Simulation summary

| formula | symmetry | case | functional | result | expt. |
|---|---|---|---|---|---|
| Bi1 Na2 Se4 Tl1 | R-3m, No. 166 | - | HSE06 | calculated smallest direct band-gap energy E_g,dir 1.41 eV | - |
| K2ZnMo2O8·2H2O | P-1 | - | HSE06 | calculated smallest direct band-gap energy E_g,dir 5.76 eV | - |
| Pb2 Po1 Se1 | R-3m, No. 166 | - | HSE06 | calculated smallest direct band-gap energy E_g,dir 0.64 eV | - |
| Cs2S | Fm-3m | - | HSE06 | calculated smallest direct band-gap energy E_g,dir 3.56 eV | - |
| WMoTe4 | Pm | no spin | HSE06 | calculated smallest direct band-gap energy E_g,dir 1.51 eV; volumetric mass density 7.90 g/cm3 | - |
| Cd1 Li4 Sb2 | Pmn21, No. 31 | - | r2SCAN+rVV10 | calculated smallest direct band-gap energy E_g,dir 1.18 eV | - |
| B2 O6 Rb1 Ta1 | Ima2, No. 46 | - | r2SCAN | calculated smallest direct band-gap energy E_g,dir 4.09 eV | - |
| Au1 Bi1 S2 | Fd-3m, No. 227 | - | HSE06 | calculated smallest direct band-gap energy E_g,dir 1.36 eV | - |
| Bi2 I4 O13 | P212121, No. 19 | - | HSE06 | calculated smallest direct band-gap energy E_g,dir 4.46 eV | - |
| KNaSb2S4 | P2/c | - | r2SCAN+rVV10 | calculated smallest direct band-gap energy E_g,dir 1.52 eV | - |
| KNbN2 | I-42d | - | B3LYP | calculated smallest direct band-gap energy E_g,dir 3.58 eV; volumetric mass density 3.52 g/cm3 | - |
| Li2GeSe3 | Cmc21 | - | HSE06 | calculated smallest direct band-gap energy E_g,dir 1.47 eV | - |
| Ba(SCN)2 | C2/c | - | r2SCAN | calculated smallest direct band-gap energy E_g,dir 4.38 eV | - |
| Rb2NbVO6 | P21/m | - | HSE06 | calculated smallest direct band-gap energy E_g,dir 4.77 eV | - |
| As1 Br1 Hg3 Se4 | P63mc, No. 186 | - | HSE06+D3 | calculated smallest direct band-gap energy E_g,dir 2.24 eV; calculated SOC-corrected band gap 1.86 eV; volumetric mass density 7.54 g/cm3; decomposition energy (negative if stable) -12 meV per atom | optical gap = 2.1 eV (taken as an indirect gap, at an unstated temperature, from a Tauc plot of absorption, on a single crystal) |
| Ca1 O2 Tl2 | R-3m, No. 166 | - | HSE06 | calculated smallest direct band-gap energy E_g,dir 2.48 eV; volumetric mass density 7.96 g/cm3; decomposition energy (negative if stable) -14 meV per atom | - |